First-principles data

B3LYP gives Ba₅P₄ in Pnma, #62 (+1.6% uniaxial strain parallel to [001]) a calculated minimum direct band gap of 2.359 eV. DFT (r2SCAN) predicts that NaLiTa2O6 in R32 has a calculated minimum direct band gap of 3.553 eV. GW (G0W0 from PBE) gives B₃P₂As in I4̄m2, #119 (-0.5% uniaxial strain parallel to [100]) a calculated minimum direct band gap of 1.801 eV. WC gives Sc2InN3 in P-3m1 a calculated minimum direct band gap of 2.083 eV. DFT (PBEsol) predicts that Ge₂ZnO₃ in C2/m, #12 has a calculated minimum direct band gap of 2.116 eV. HSE06@PBE gives ordered In₁.₅Al₀.₅O₃ in R3, #146 a calculated minimum direct band gap of 3.413 eV. GW (G0W0 from PBE) gives aluminium tantalate (AlTaO₄) in Cmmm, #65 (P = 6 GPa) a calculated minimum direct band gap of 3.554 eV. DFT (PBEsol) gives GeSiO4 in Cmmm (+3% uniaxial strain along [010]) a calculated minimum direct band gap of 2.430 eV. PBE0@PBE gives TaBiPb₂O₆ in R3̄, #148 a calculated minimum direct band gap of 3.641 eV. DFT (PBEsol) gives ordered GaAs₀.₈₇₅P₀.₁₂₅ in P3m1, #156 (under biaxial strain of -1.6% in the (0001) plane) a calculated minimum direct band gap of 0.619 eV. As measured, unstrained NaNbO3 (Pbcm) has a smallest direct gap of 4.45 eV (295 K, spectroscopic ellipsometry). GLLB-SC gives NaNbO3 in R3c (+1.5% uniaxial strain along [0001]) a calculated minimum direct band gap of 5.206 eV. HSEsol gives PbSi₃C₄ in P3m1, #156 a calculated minimum direct band gap of 2.104 eV.